DFT results

| Compound | Space group | lab value | Functional | Remark | Volume [Å³/atom] |
|---|---|---|---|---|---|
| CePt2 | Fd-3m | - | LDA | - | 18.3 |
| orthorhombic silver(I) chromate | - | volume = 13.99 Å³/atom (diffraction) | SCAN | - | 13.6 |
| B1 lithium fluoride | - | volume = 8.17 Å³/atom (diffraction) | PBE | - | 8.4 |
| CdO | Fm-3m | volume = 12.94 Å³/atom (diffraction) | AM05 | - | 12.9 |
| NaCl-type cerium mononitride | - | volume = 15.73 Å³/atom (diffraction) | OFR2 | - | 15.9 |
| beta-MgMoO4 | C2/m | volume = 13.23 Å³/atom (293 K, diffraction) | PBE | - | 13.9 |
| stibnite antimony(III) sulfide | Pnma, #62 | volume = 24.37 Å³/atom (diffraction) | PBE0 | - | 26.2 |
| wurtz-kesterite Li2ZnSnSe4 | - | volume = 24.45 Å³/atom (296 K, diffraction) | optB88-vdW | - | 25.1 |
| beta-FeB | Pnma | volume = 8.23 Å³/atom (300 K, diffraction) | optB88-vdW | - | 8.0 |
| pyrochlore-type lanthanum zirconium oxide | - | volume = 14.26 Å³/atom (diffraction) | LDA | - | 13.7 |
| trigonal caesium antimony chloride | P321, #150 | volume = 33.68 Å³/atom (diffraction) | HSE06 | - | 35.5 |
| potassium hexaboride | Pm-3m, #221 | - | r2SCANh | - | 10.6 |
| skutterudite LaOs4Sb12 | - | - | revPBE+D3 | - | 23.4 |
| FeB-type YNi | Pnma | volume = 20.34 Å³/atom (diffraction) | revTPSS | - | 19.6 |
| Be3Mn4Si3O12S | P-43n | volume = 12.14 Å³/atom (diffraction) | revPBE+D3 | D3 may have made this false | 12.2 |
| skutterudite rhodium triantimonide | - | volume = 24.59 Å³/atom (diffraction) | vdW-DF-cx | - | 24.9 |
| UB4 | P4/mbm | volume = 9.96 Å³/atom (diffraction) | MACE-MPA-0 (a learned potential that was trained on PBE), at its own relaxed structure and not DFT's | - | 9.9 |
| KBOC | R3m, #160 | volume = 12.91 Å³/atom (293 K, diffraction) | PBE0 | - | 13.1 |
| hcp osmium | - | volume = 13.98 Å³/atom (diffraction) | SCAN | - | 13.7 |
| B11 TiAg | P4/nmm | TiAg (P4/mmm): volume = 17.17 Å³/atom (diffraction) | SCAN | - | 16.9 |
| Heusler-type trimanganese silicide | - | volume = 11.71 Å³/atom (diffraction) | r2SCAN+rVV10 | - | 11.2 |
| K3Nb2AsSe11 | Cc, #9 | volume = 27.76 Å³/atom (diffraction) | vdW-DF2 | - | 31.1 |
| zirconium dodecaboride | Fm-3m, #225 | volume = 7.81 Å³/atom (140 K, diffraction) | optB88-vdW | - | 7.8 |
| SbTeI | C2/m | volume = 34.63 Å³/atom (diffraction) | HSE06 | - | 38.4 |